Computed values

CaCu5-type lanthanum pentanickel [P6/mmm, No. 191], +0.5% biaxial strain parallel to (0001); DFT-PBEsol; density of states within about 0.2 eV of the Fermi level 1.028 states/eV per atom; spin polarisation near the Fermi level -24.30 %; largest spin moment on one atom 0.301 μB; energy relative to the unstrained cell 0.573 meV/atom; mean in-plane stress, positive in tension 1.317 GPa
Sr3HfMoO7 [I4mm, No. 107]; MACE-MPA-0 (machine-learned potential); lowest optical phonon at the zone centre (negative if imaginary) 31.83 cm⁻¹
SnOS [P4/nmm, No. 129]; PBE+D3(BJ); density of states within about 0.2 eV of the Fermi level 0.435 states/eV per atom
plumbous bromide [P-3m1, No. 164]; TASK; calculated band gap 4.06 eV [measured: PbBr2 (Pnma): optical gap = 3.97 eV (8 K, polarized reflectance)]
Ni3Sn [Fm-3m]; DFT-PBE; density of states within about 0.2 eV of the Fermi level 0.719 states/eV per atom; mean Fermi velocity 4.610 10⁵ m/s
CoFe [Cmmm, No. 65]; WC; density of states within about 0.2 eV of the Fermi level 0.892 states/eV per atom; mean Fermi velocity 3.626 10⁵ m/s; spin polarisation near the Fermi level -60.05 %; largest spin moment on one atom 2.570 μB [measured: CoFe (ordered CsCl type, Pm-3m): ordered moment = 3.05 μB (for Fe, approximate)]
CrMnV2O8 [C2/m, No. 12], +1% biaxial strain parallel to (001); MACE-MPA-0 (machine-learned potential); volume 12.8 Å³/atom
Al2InGaO6 [P-3m1, No. 164], +1.6% biaxial strain parallel to (0001); DFT-PBE; energy relative to the unstrained cell 5.727 meV/atom; mean in-plane stress, positive in tension 5.505 GPa
WMo2Al [Ama2, No. 40], uniaxially strained by +2.4% along [001]; DFT-r2SCAN; volume 15.4 Å³/atom
merenskyite (palladium ditelluride); DFT-PBE; density of states within about 0.2 eV of the Fermi level 0.487 states/eV per atom; mean Fermi velocity 6.382 10⁵ m/s
Hf3MoNb2N6 [P-3m1, No. 164]; DFT-r2SCAN; density of states within about 0.4 eV of the Fermi level 0.367 states/eV per atom
Rb4Cd2CS2 [P4/mmm, No. 123], at 1.5 gigapascals; PET-OMAD-S (machine-learned potential); volume 26.7 Å³/atom
ordered Hf0.25Zr0.75O2 [Amm2, No. 38], -0.5% biaxial strain parallel to (010); DFT-r2SCAN; energy relative to the unstrained cell 0.654 meV/atom; mean in-plane stress, positive in tension -1.545 GPa
Ba2InTaO6 [P4/mmm]; revPBE (remark: doubtful: it includes the strain energy of another functional's geometry); formation energy -2.54 eV/atom
Al2GaSb2As [P3m1, No. 156]; PBE+D3(BJ); calculated band gap 0.00 eV
CaSrSn2Se6 [Imm2]; HSEsol; calculated band gap 0.30 eV
ordered Zn0.5Hg0.5Te [R3m, No. 160], +2% biaxial strain parallel to (0001), zero out-of-plane strain; DFT-PBE (remark: without LO-TO splitting); highest zone-center phonon 158 cm-1
FeNiB2 [Amm2, No. 38], sheared by +0.75% between the [001] and [010] axes; DFT-r2SCAN; density of states within about 0.2 eV of the Fermi level 0.264 states/eV per atom; mean Fermi velocity 4.656 10⁵ m/s; spin polarisation near the Fermi level 17.86 %; largest spin moment on one atom 1.526 μB
KLaSn2O6 [P4/mmm, No. 123], at 5 gigapascals; DFT-r2SCAN; lattice constant a 4.016 Å; lattice constant c 8.098 Å; density 6.504 g/cm³; mean distance to the nearest neighbour 2.165 Å; shortest distance from K to its first shell of neighbours 2.840 Å; longest distance from K to its first shell of neighbours 3.029 Å
CdZnSeTe [P3m1, No. 156], +0.5% biaxial strain parallel to (0001); DFT-PBE; calculated band gap 0.00 eV
Na3V6N11 [P4bm, No. 100], at 2.5 gigapascals; DFT-PBEsol; hole mass (harmonic mean over directions) 1.568 m_e
C14 TiZn2 [P63/mmc, No. 194]; PET-OMAD-S (machine-learned potential); volume 14.3 Å³/atom [measured: volume = 15.19 Å³/atom (diffraction)]
Y2Sc3GaN6 [Cm, No. 8]; MACE-MPA-0+D3(BJ) (machine-learned potential); lowest optical phonon at the zone centre (negative if imaginary) 98.61 cm⁻¹
ScGaO3 [P63/mmc, No. 194]; SevenNet-l3i5 (machine-learned potential); volume 11.3 Å³/atom
Zn4PtSeTe4 [P4mm, No. 99]; PET-MAD-S 1.6 (machine-learned potential) (remark: without LO-TO splitting); highest zone-center phonon 197 cm-1
SrCaRu2O6 [I-42m], +0.5% biaxial strain in the (001) plane; DFT-PBE; volume 12.1 Å³/atom
MoRh [R-3m]; DFT-r2SCAN; density of states within about 0.2 eV of the Fermi level 0.887 states/eV per atom; mean Fermi velocity 6.121 10⁵ m/s
Cs2MnFeS4 [Imm2, No. 44]; DFT-PBE (remark: not the ground state); longest distance from Fe to its first shell of neighbours 2.217 Å
Cs2BaZrS4 [P-3m1, No. 164]; DFT-PBE; density 4.100 g/cm³; mean distance to the nearest neighbour 3.002 Å; lattice constant a 4.130 Å; lattice constant c 17.07 Å; mean distance from the Zr site to its 6 nearest neighbours 2.709 Å
Ba4As2O [I4/mmm, No. 139], at the lattice parameters of Ba4Sb2O; DFT-PBEsol; mean distance to the nearest neighbour 3.012 Å; mean distance from the As site to its 9 nearest neighbours 3.658 Å
Ni3Fe [I4/mmm, No. 139], uniaxially strained by -0.75% along [110]; EAM (force field); volume 10.5 Å³/atom [measured: unstrained Ni3Fe (Pm-3m): volume = 11.14 Å³/atom (diffraction)]
ZrSiC2 [P3m1, No. 156]; DFT-PBEsol (remark: doubtful); hole mass (harmonic mean over directions) 0.350 m_e